DFT results

ordered In0.5Ga0.5AlO3 (space group Cm, monoclinic), -3% biaxial strain in the (010) plane by GGA-PBE → calculated band gap 3.15 eV
ordered In0.75Al0.25N (space group R3m, rhombohedral) by SCAN → calculated band gap 0.29 eV
ordered In0.5Sc0.5N (space group Cm, monoclinic) by GGA-PBEsol → calculated band gap 1.50 eV
GeSi2 (space group I-4m2, tetragonal), +1% biaxial strain in the (001) plane by GFN1-xTB (tight binding) → calculated band gap 0.36 eV
marcasite-type RuAs2 (space group Pnnm), at 16 GPa by HSEsol → calculated band gap 1.08 eV [experiment: RuAs2 (Pnnm) at ambient pressure: band gap 0.69 eV (powder, temperature-dependent resistivity)]
Cu2HOI (space group Pnma, orthorhombic), at 8 GPa by HSE → calculated band gap 2.07 eV
GaTe, isolated sheet, +3% uniaxial strain in its plane, at right angles to a shortest lattice vector by HSE → calculated band gap 2.07 eV
ordered In0.875Al0.125P0.375Sb0.625 (space group P3m1, trigonal) by GGA-PBEsol → calculated band gap 0.00 eV
ZrSiO4 (space group C2/m, monoclinic) by LDA → calculated band gap 4.30 eV [experiment: ZrSiO4 (amorphous): band gap 6.0 eV]
CuMgP (space group P-62m, hexagonal) by WC → calculated band gap 0.00 eV
Ba2AlVO6 (space group Pmm2), on the lattice of Ba2FeVO6 by GGA-PBEsol → calculated band gap 0.42 eV
NiMoWTi (space group F-43m, cubic) by LDA → calculated band gap 0.00 eV
SnNbS2Se2 (space group P3m1, trigonal), +1.6% biaxial strain in the (0001) plane, other dimensions held by rev-vdW-DF2 → calculated band gap 0.00 eV
CuAu-ordered GaAlAs2 (space group P-4m2) by GW (G0W0@PBE) → calculated band gap 1.35 eV
ordered InP0.25As0.25Sb0.5 (space group P3m1, trigonal) by HSE → calculated band gap 0.00 eV
SnPS3 (space group C2/m) by HSE06@PBE → calculated band gap 1.40 eV
WHfO5 (space group I4mm, tetragonal), on the lattice of VWO5 by revTPSS → calculated band gap 1.75 eV
wurtzite Si0.5Ge0.5 (space group P63mc, hexagonal) by r²SCAN → calculated band gap 0.67 eV [experiment: Si0.5Ge0.5 (alloy, amorphous): optical gap 1.43 eV (film, hydrogenated a-Si,Ge:H, about 50 at.% Ge, magnetron sputtered, Tauc plot)]
Na2Rb2OBr2 (space group I4/mmm, tetragonal) by HSE06@PBE → calculated band gap 2.44 eV
β-AlCuO2, +3% biaxial strain in the (010) plane by r²SCAN → calculated band gap 0.92 eV
defect chalcopyrite ZnGa2Se4 (space group I-4) by GGA-PBEsol → calculated band gap 1.43 eV [experiment: band gap 2.2 eV (defect chalcopyrite, 298 K, approximate)]
GeSi5C6 (space group P3m1), -1.5% uniaxial strain along [11-20] by GFN1-xTB (tight binding) → calculated band gap 2.16 eV
ZnSiN2 (space group R3m, rhombohedral) by GGA-PBEsol → calculated band gap 0.72 eV
hexagonal BN, -1% biaxial strain in the (0001) plane by LDA → calculated band gap 3.38 eV [experiment: unstrained BN (hexagonal, P63/mmc): band gap 6.0 eV]
2H-InAs by B3PW91 (remark: doubtful: the run may have ended in a false, metastable or unconverged electronic or spin state) → calculated band gap 0.00 eV [experiment: InAs (wurtzite, P63mc): band gap 0.48 eV (nanostructure, 10 K, polarized photocurrent spectroscopy)]
ordered Mg0.5Zn0.5O (space group P3m1, trigonal) by GGA-PBE → calculated band gap 1.82 eV [experiment: Mg0.5Zn0.5O (alloy): band gap 4.5 eV (film, metastable solid solution)]
ZrSiC2 (space group R3m, rhombohedral), +1.2% biaxial strain in the (0001) plane by GLLB-SC → calculated band gap 2.12 eV
ZnCaCs2Br6 (space group Fm-3m, cubic) by PBE+D3(BJ) → calculated band gap 2.50 eV
Sn5Li13 (space group P-3m1, trigonal), at 6 GPa by WC → calculated band gap 0.00 eV
ordered Zr0.5Ti0.5O2 (space group I-4m2, tetragonal), +3% uniaxial strain along [001] by GW (G0W0@PBEsol) → calculated band gap 3.97 eV [experiment: unstrained Zr0.5Ti0.5O2 (alloy, Pbcn): band gap 3.65 eV (diffuse reflectance at room temperature)]
ordered SnSe0.25S0.75 (space group Pm, monoclinic) by LDA (VWN) → calculated band gap 0.62 eV [experiment: SnSe0.25S0.75 (alloy, orthorhombic, Pnma): smallest direct gap 1.2 eV (film, UV-Vis transmission)]
wurtzite AlN (space group P63mc) by GW (G0W0@PBE) → calculated band gap 5.76 eV [experiment: band gap 6.2 eV (wurtzite, 300 K, direct)]